Simulation summary

NaCo2F7 [C2/c] by PBE+U -> energy of formation -2.39 eV per atom
cubic RbCdBr<sub>3</sub> [Pm-3m, No. 221] by WC (remark: doubtful: it includes the strain energy of another functional's geometry) -> energy of formation -1.31 eV per atom [experiment: RbCdBr3 (Pnma): formation enthalpy = -727 kJ/mol (by solution calorimetry)]
tetragonal Ba<sub>2</sub>CoNiSe<sub>4</sub> [P4mm, No. 99] by SevenNet-l3i5 (machine-learned potential) -> energy of formation -1.12 eV per atom
hexagonal Hf<sub>9</sub>Mn<sub>4</sub>B [P6<sub>3</sub>/mmc, No. 194] by GGA-PBE -> energy of formation -0.17 eV per atom
tetragonal ordered Ag<sub>3</sub>OCl<sub>0.5</sub>I<sub>0.5</sub> [P4/mmm, No. 123] by MACE-MPA-0 (machine-learned potential) -> energy of formation -0.21 eV per atom
orthorhombic Na<sub>6</sub>GeTe [Pmmm, No. 47] by GGA-PBEsol -> energy of formation -0.24 eV per atom
AlB2-type HfB<sub>2</sub> by PET-MAD-S 1.6 (machine-learned potential) -> energy of formation -1.08 eV per atom [experiment: formation enthalpy = -80 kcal/mol (298 K)]
tetragonal AlBiO<sub>4</sub> [I-4, No. 82] by GGA-PBE (remark: doubtful: it includes the strain energy of another functional's geometry) -> energy of formation -1.40 eV per atom
rhombohedral K<sub>2</sub>TeBr<sub>3</sub>I<sub>3</sub> [R3m, No. 160] by RPBE (remark: doubtful: it includes the strain energy of another functional's geometry) -> energy of formation -0.87 eV per atom
rhombohedral PbHg<sub>3</sub>Se<sub>2</sub>Te<sub>2</sub> [R3m, No. 160] by GGA-PBE -> energy of formation -0.12 eV per atom
hexagonal TaP [P-6m2, No. 187] by GGA-PBEsol -> energy of formation -1.01 eV per atom
tetragonal MnFe<sub>3</sub>Pd<sub>2</sub>Pt<sub>2</sub> [P4mm, No. 99] by PET-OMat-S (machine-learned potential) -> energy of formation -0.17 eV per atom